Simulation summary

* AgNi₄S₈ (F-43m, cubic): DFT-r2SCAN lattice parameter a 9.651 Å, crystal density 4.427 g/cm3, average nearest-neighbor distance 2.278 Å, minimum nearest-neighbour distance 2.262 Å
* AsNb₄P₃ (Pm, monoclinic): DFT-r2SCAN lattice parameter a 6.741 Å, unit cell dimension b 3.367 Å, c lattice constant 12.03 Å
* MoTa₂ (P-3m1, trigonal): DFT-r2SCAN lattice parameter a 4.614 Å, c lattice constant 5.566 Å
* BrCl₃W (C2/m, monoclinic), substitutional I impurity at the Br site, 1 out of 6: rVV10 lattice parameter a 12.14 Å, unit cell dimension b 6.736 Å, c lattice constant 8.042 Å, mean distance between the dopant and its 2 nearest neighbours 2.854 Å, relative change in volume per atom 1.664 %
* MgCdZn4O6 (P3), Ga substituting for Zn (site 1 of 2), 1 in 12: DFT-r2SCAN lattice parameter a 5.723 Å, c lattice constant 5.295 Å, mean distance between the dopant and its 4 nearest neighbours 1.884 Å, relative change in volume per atom 0.547 %
* Ga₂Hf₅N₃ (R-3m, rhombohedral): DFT-r2SCAN lattice parameter a 3.191 Å, c lattice constant 49.66 Å
* AgCo₇ (P1, triclinic), substitutional Au impurity at the Ag site, 1 out of 4: DFT-PBEsol lattice parameter a 2.531 Å, unit cell dimension b 4.362 Å, c lattice constant 8.514 Å, mean distance between the dopant and its 12 nearest neighbours 2.562 Å, relative change in volume per atom 0.302 %
* AlBiO₃ (P4mm, tetragonal): DFT-r2SCAN lattice parameter a 3.624 Å, c lattice constant 4.497 Å
* CoPtZn2 (Fm-3m), Cu substituting for Zn, 1 in 16: DFT-PBEsol lattice parameter a 5.872 Å, mean distance between the dopant and its 8 nearest neighbours 2.537 Å, relative change in volume per atom -0.300 %
* Ag₃In (I4/mmm, tetragonal), substitutional Ga impurity at the In site, 20% Ga-doped: DFT-r2SCAN (remark: doubtful: the k-mesh, or the interpolation on it, may be too coarse) lattice parameter a 4.117 Å, c lattice constant 8.537 Å
* CaPd3Au2 (P6/mmm), Sr substituting for Ca, 1 in 6: DFT-r2SCAN lattice parameter a 5.416 Å, c lattice constant 4.503 Å, mean distance between the dopant and its 18 nearest neighbours 3.409 Å, relative change in volume per atom 0.628 %
* MoS₂Te₂W (P-6m2, hexagonal): rev-vdW-DF2 lattice parameter a 3.334 Å, c lattice constant 13.30 Å
* palmierite-type Ba₃Nb₂O₈: DFT-PBEsol lattice parameter a 6.010 Å, c lattice constant 21.17 Å; vs experimental value: a = 6.048, c = 21.289 Å (diffraction)
* CaF₈HfLi₂ (I-4, tetragonal), substitutional Zn impurity at the Li site (site 2 of 2), 1 out of 4: DFT-HSE06 lattice parameter a 5.266 Å, c lattice constant 10.46 Å, mean distance between the dopant and its 4 nearest neighbours 2.177 Å, relative change in volume per atom 5.079 %
* AlB2-type B₂Hf: DFT-r2SCAN lattice parameter a 3.133 Å, c lattice constant 3.478 Å, crystal density 11.23 g/cm3, average nearest-neighbor distance 2.043 Å, minimum nearest-neighbour distance 1.809 Å; vs experimental value: a = 3.142, c = 3.477 Å (powder, 300 K, X-ray diffraction), density = 11.1 g/cm³
* SrPdAg4 (F-43m), Y substituting for Sr, 1 in 4: DFT-r2SCAN lattice parameter a 7.849 Å, mean distance between the dopant and its 16 nearest neighbours 3.154 Å, relative change in volume per atom 0.200 %